First-principles data

Calculations on a two-dimensional (2D) nanosheet of ReTe₂ with MACE-MPA-0 (machine-learned potential) (remark: without LO-TO splitting) yield a highest phonon wavenumber at q = 0 (without LO–TO splitting) of 147 cm^-1.
Calculations on In6P5As (space group C222) with r2SCAN (remark: without LO-TO splitting) yield a highest phonon wavenumber at q = 0 (without LO–TO splitting) of 332 cm^-1.
Calculations on 2H-CuInO₂ (space group P6₃/mmc) (ε_biax = -3% in the (0001) plane) with PET-OMAD-S (machine-learned potential) (remark: without LO-TO splitting) yield a highest phonon wavenumber at q = 0 (without LO–TO splitting) of 711 cm^-1. Experimentally, unstrained CuInO2 (3-layer polytype, R-3m) has a highest zone-centre phonon of 678 cm⁻¹ (powder, Raman).
With MACE-MPA-0 (machine-learned potential), we obtain for Co₃PdMn₂ (space group P3m1) (remark: without LO-TO splitting) a highest phonon wavenumber at q = 0 (without LO–TO splitting) of 224 cm^-1.
With PET-MAD-S 1.6 (machine-learned potential), we obtain for a sheet of PbBi2Te4 (remark: without LO-TO splitting) a highest phonon wavenumber at q = 0 (without LO–TO splitting) of 140 cm^-1.
Calculations on AgO (space group P4₂/mmc) with r2SCAN (remark: without LO-TO splitting) yield a highest phonon wavenumber at q = 0 (without LO–TO splitting) of 469 cm^-1.
Calculations on HfNb₇N₈ (space group P2/m) with PET-OMat-S (machine-learned potential) (remark: without LO-TO splitting) yield a highest phonon wavenumber at q = 0 (without LO–TO splitting) of 596 cm^-1.
With PET-OMAD-S (machine-learned potential), we obtain for ZnGeN₂ (space group R3̄m) (ε_biax = +1% in the (101̄0) plane) (remark: without LO-TO splitting) a highest phonon wavenumber at q = 0 (without LO–TO splitting) of 605 cm^-1. When unstrained ZnGeN2 (Pna21) is measured, the highest zone-centre phonon is 785.9 cm⁻¹ (single crystal, polarized micro-Raman).
With PBE, we obtain for BaCd₂P₂ (space group P3̄m1) (ε_biax = -1.6% in the (0001) plane) (remark: without LO-TO splitting) a highest phonon wavenumber at q = 0 (without LO–TO splitting) of 248 cm^-1. Experimentally, unstrained BaCd2P2 (P-3m1) has a highest zone-centre phonon of 262 cm⁻¹ (powder, Raman).
With Stillinger-Weber (force field), we obtain for Hg₆S₂Se₃Te (space group P3m1) (remark: without LO-TO splitting) a highest phonon wavenumber at q = 0 (without LO–TO splitting) of 333 cm^-1.
With PET-OMAD-S (machine-learned potential), we obtain for W3TeO12 (space group Amm2) (remark: without LO-TO splitting) a highest phonon wavenumber at q = 0 (without LO–TO splitting) of 1035 cm^-1.
With PBEsol, we obtain for InAl₄N₅ (space group R3̄m) (-2.25% biaxial strain parallel to (0001), zero out-of-plane strain) (remark: without LO-TO splitting) a highest phonon wavenumber at q = 0 (without LO–TO splitting) of 829 cm^-1.
Calculations on Ni₄GeSi₃ (space group Pm) with GFN1-xTB (tight binding) (remark: doubtful: it relaxed to a cell whose proportions differ from the given one's by over 8%; without LO-TO splitting) yield a highest phonon wavenumber at q = 0 (without LO–TO splitting) of 296 cm^-1.
Calculations on Ag₃Au (space group Pm3̄m) (fixed Ag₃In cell) with optB88-vdW (remark: without LO-TO splitting) yield a highest phonon wavenumber at q = 0 (without LO–TO splitting) of 145 cm^-1.
With PET-OMAD-S (machine-learned potential), we obtain for LiSbS₂ (space group R3̄m) (remark: without LO-TO splitting) a highest phonon wavenumber at q = 0 (without LO–TO splitting) of 287 cm^-1.
Calculations on TiCo₂Pd (space group P4mm) with EAM (force field) (remark: without LO-TO splitting) yield a highest phonon wavenumber at q = 0 (without LO–TO splitting) of 285 cm^-1.
Calculations on HfO₂ (space group P4₂/nmc) (at a pressure of 2 GPa) with PBE (remark: without LO-TO splitting) yield a highest phonon wavenumber at q = 0 (without LO–TO splitting) of 665 cm^-1. Experimentally, HfO2 (monoclinic, P21/c) at ambient pressure has a highest zone-centre phonon of 774 cm⁻¹ (highest Raman-active mode, Raman spectroscopy).
With MS2, we obtain for a two-dimensional (2D) nanosheet of WS₂ (biaxial in-plane strain ε = +3%) (remark: without LO-TO splitting) a highest phonon wavenumber at q = 0 (without LO–TO splitting) of 433 cm^-1.
Calculations on SnCSi₆ (space group P4̄2m) with PBE (remark: without LO-TO splitting) yield a highest phonon wavenumber at q = 0 (without LO–TO splitting) of 551 cm^-1.
With r2SCAN+D4, we obtain for Ga₄TeSe₂S (space group P3m1) (ε_biax = -3.6% in the (0001) plane) (remark: without LO-TO splitting) a highest phonon wavenumber at q = 0 (without LO–TO splitting) of 342 cm^-1.
Calculations on WC-type NbN (space group P-6m2) (-2.4% biaxial strain in the (10-10) plane) with r2SCAN (remark: without LO-TO splitting) yield a highest phonon wavenumber at q = 0 (without LO–TO splitting) of 589 cm^-1.
With PET-MAD-S 1.6 (machine-learned potential), we obtain for In2AlSb3 (space group P3m1) (remark: without LO-TO splitting) a highest phonon wavenumber at q = 0 (without LO–TO splitting) of 315 cm^-1.
Calculations on alpha-GeTe (space group R3m) (ε_biax = +0.75% in the (0001) plane) with PBEsol (remark: without LO-TO splitting) yield a highest phonon wavenumber at q = 0 (without LO–TO splitting) of 118 cm^-1. In experiments on unstrained GeTe (rhombohedral ferroelectric, R3m), the highest zone-centre phonon is 127 cm⁻¹ (Raman scattering).
With GFN1-xTB (tight binding), we obtain for a two-dimensional (2D) nanosheet of MoSSe (biaxial in-plane strain ε = +2.4%) (remark: without LO-TO splitting) a highest phonon wavenumber at q = 0 (without LO–TO splitting) of 368 cm^-1.